DFT results

LiICl2 (space group P63/mmc), at 1 GPa
functional: TASK
theoretical band gap: 1.62 eV

stannic oxide (SnO2) (space group P21/c)
functional: DD-PBE0
theoretical band gap: 2.27 eV
experimental value: SnO2 (phase not stated): band gap 3.6 eV (macroscopic bulk)

ordered BeAg2Si0.5Ge0.5Te4 (space group Amm2)
functional: HSE06
remark: doubtful
theoretical band gap: 0.23 eV

ordered Hf0.5Zr0.5Mo2O8 (space group C2), -1% biaxial strain in the (001) plane
functional: HSE06
theoretical band gap: 4.33 eV

Pb2BiSbTe5 (space group P1)
functional: HSEsol
theoretical band gap: 0.89 eV

TiNi5Cu2 (space group I4/mmm), -1.6% biaxial strain in the (001) plane
functional: r2SCAN+rVV10
theoretical band gap: 0.00 eV

Ir7Pd2 (space group P-31m), on the lattice of Ir7Ni2
functional: HSE06
theoretical band gap: 0.00 eV

monoclinic Cu2SiS3 (space group Cc), +1.8% shear strain between [100] and [010]
functional: PBEsol+D3(BJ)
theoretical band gap: 1.45 eV
experimental value: unstrained Cu2SiS3 (Cc): band gap 2.56 eV (powder)